Compound & Space group & System & Method & Volume [Å³/atom] & observed \\
\hline
Ta2WN3 & P3 & - & DFT (r2SCAN) & 11 & - \\
cubic In2Ir & Fm-3m & - & BEEF-vdW & 22 & - \\
15R-carborundum & R3m & +1.6% uniaxial strain along [1-100] & DFT-PBEsol & 10 & unstrained SiC (P3m1): volume 10.33 Å³/atom (diffraction) \\
Zn2SSe & Cm & - & MACE-MPA-0 (machine-learned potential) & 22 & - \\
tetragonal perovskite monostrontium ruthenate & I4/mcm & at 3 GPa & BEEF-vdW & 12 & SrRuO3 (Pnma) at ambient pressure: volume 12.08 Å³/atom (diffraction) \\
V2Cu & Fmmm & +1.6% biaxial strain in the (001) plane & WC & 13 & - \\
trigonal RaP2O6 & P-31m & - & SCAN & 12 & - \\
AuAgIn2 & P3m1 & at 3 GPa & DFT (r2SCAN) & 20 & - \\
monoclinic Ag2P2S7 & C2/m & - & PET-MAD-S 1.6 (machine-learned potential) & 23 & - \\
orthorhombic NiPtCoFe & Pmmm & - & PET-OMat-S (machine-learned potential) & 12 & - \\
rhombohedral borane trimethylamine complex & R3m & at 3 GPa & PBEsol+D3(BJ)+SOC & 6 & - \\
monoclinic ZrCu2Tl2Se4 & C2/m & - & DFT-PBEsol & 22 & - \\
MgHg3S2Se2 & Fmm2 & - & DFT (r2SCAN) & 27 & - \\
monoclinic In2MgSe2Te2 & C2 & - & SCAN & 32 & - \\
tetragonal TlInTe2 & I4/mcm & -3% biaxial strain in the (100) plane & DFT-PBEsol & 30 & unstrained TlInTe2 (I4/mcm): volume 32.38 Å³/atom (diffraction) \\
hexagonal Ta5Sb & P-62m & - & DFT (LDA) & 18 & - \\
rhombohedral TlCs3F4 & R3m & - & SevenNet-l3i5 (machine-learned potential) & 28 & - \\
tetragonal PbSnBe2As4 & I-4 & at 3 GPa & hybrid DFT (HSE06) & 22 & - \\
rhombohedral Ni3Co3Ru & R3m & +0.75% biaxial strain in the (0001) plane & DFT (r2SCAN) & 11 & - \\
monoclinic tantalum(V) oxide & C2/m & +2.4% uniaxial strain along [001] & hybrid DFT (HSE06) & 18 & unstrained Ta2O5 (Pmmm): volume 12.73 Å³/atom (diffraction) \\
cubic GaCoNiRu & F-43m & - & hybrid DFT (HSE06) & 13 & - \\
trigonal Nb3Ti3CN5 & P3m1 & - & DFT (r2SCAN) & 10 & - \\
monoclinic Cd2IrSr2 & C2/m & - & GAM & 31 & - \\
PdCdIn4 & P4/mmm & - & PET-OMat-S (machine-learned potential) & 26 & - \\
orthorhombic ZnAg2BaSb & Imm2 & - & r2SCAN+SOC & 25 & - \\
orthorhombic barium magnesium tetrafluoride & Cmcm & +3% uniaxial strain along [010] & DFT (r2SCAN) & 14 & unstrained BaMgF4 (Cmc21): volume 14.47 Å³/atom (150 K, diffraction) \\
rhombohedral CoLu & R-3m & - & DFT-PBEsol & 18 & - \\
monoclinic InSbTe2 & C2/m & at 4 GPa & MS-PBEl & 29 & - \\
ScRh3B & Pm-3m & - & MACE-MPA-0 (machine-learned potential) & 14 & volume 13.56 Å³/atom (diffraction) \\
COTe & R3m & at 1 GPa & rVV10 & 24 & - \\
tetragonal strontium hydride fluoride & P4/nmm & - & DFT (r2SCAN) & 16 & - \\
monoclinic InAu2SeS2 & Cc & - & DFT (r2SCAN) & 24 & - \\